potassium yttrium tetrafluoride in R-3m, (11-20) slab, film thickness 5.9 Å; HSE06@PBE; calculated lowest direct bandgap 8.371 eV
C40 TaSi2 in P6222, (0001) surface, 8.8 Å film; DFT-PBE; calculated energy gap 0.0 eV; vs lab value: bulk TaSi2 (P6422): band gap 0 eV (a metal, no gap)
C in Fmmm, neutral C interstitial, 24-atom cell; SCC-DFTB+LJ (tight binding); total magnetization of the cell 0.000 μ_B; max. atomic spin moment ms 0.000 μ_B
PZT 50/50 in P4mm, P incorporated on the O sublattice (P(O)) (next to 1 Zr), 16.7% P doping; DFT (r2SCAN) (remark: doubtful: the moment doesn't fit the electron count, so bands are partly filled on this k-mesh); total magnetization of the cell 0.599 μ_B; max. atomic spin moment ms 0.158 μ_B
cobalt, (110)-cut slab, roughly 8 Å in thickness, outermost Co sites occupied by Ni; DFT (r2SCAN); DOS near EF (about ±0.2 eV) 0.987 states/eV per atom; spin polarisation of the electronic states near the Fermi level -67.03 %; max. atomic spin moment ms 1.976 μ_B
MgZrN2 in R-3m, (11-20) slab, film thickness 4.8 Å; rVV10 (remark: doubtful: it includes the strain energy of another functional's geometry); specific surface energy 3.0 J/m^2
HfTi2N3 in P-3m1; DFT-PBEsol (remark: without LO-TO splitting); highest Γ-point phonon frequency 577 1/cm
Ge3Sn5 in Cm; PET-MAD-S 1.6 (machine-learned potential); E_f 0.2 eV per atom
mercury sulfide in P63mc, (10-10) slab, film thickness 3.6 Å; DFT (LDA) (remark: doubtful: it includes the strain energy of another functional's geometry); specific surface energy 0.5 J/m^2
hafnium titanate in I-4m2, (100) slab, film thickness 5.8 Å; DFT (LDA); specific surface energy 1.1 J/m^2
La3LuN4 in Pm-3m; DFT (LDA) (remark: doubtful); G_VRH 78.04 GPa; aggregate Young's modulus Y (VRH) 199.6 GPa; νH 0.279; longitudinal sound velocity vl (polycrystalline) 5.606 km/s; isotropic aggregate VS 3.104 km/s; Debye temperature from elastic constants 403.6 K
Ge7Si3 in Cm, P incorporated on the Ge sublattice (P(Ge)) (site 1 of 7), 1 of 21 replaced; DFT (LDA); energy of substitution 0.5 eV
Cu2ZnGeSe4 in I-4, neutral Ge vacancy, 32-atom cell, from the pure elements; DFT (LDA); E_f 2.3 eV
Sn5Ge11 in Pmm2, Sb incorporated on the Sn sublattice (Sb(Sn)) (site 1 of 3), 1 of 10 replaced; r2SCAN+SOC (remark: doubtful: it includes the strain energy of another functional's geometry); energy of substitution 0.5 eV
Hf2SSe3 in P3m1, neutral Se vacancy (site 1 of 6), 36-atom cell, from the pure elements; MACE-MPA-0+D3(BJ) (machine-learned potential); E_f 3.2 eV
Si4GeSn3 in R3m, neutral Si vacancy (V(Si)) (site 3 of 4), simulation box of 32 atoms; DFT (LDA); DOS near EF (about ±0.4 eV) 0.186 states/eV per atom